Computed values

DFT (PBEsol) gives AuCu3Ge4 (P2/m) a density of states within about 0.2 eV of the Fermi energy of 0.342 states/eV per atom. PW91 gives RhIrO4 (#65) (+1% (100) biaxial strain) a V/N of 11.0 A^3/atom. PET-OMAD-S+D3(BJ) (machine-learned potential) gives InGaS2 (#187) (ε_[1-100] = -2.25%, uniaxial) a V/N of 22.1 A^3/atom. PET-MAD-S 1.6 (machine-learned potential) gives rock salt scandium nitride (+3% (111) biaxial strain) a V/N of 11.8 A^3/atom. As measured, unstrained ScN (Fm-3m) has a volume of 11.46 Å³/atom (diffraction).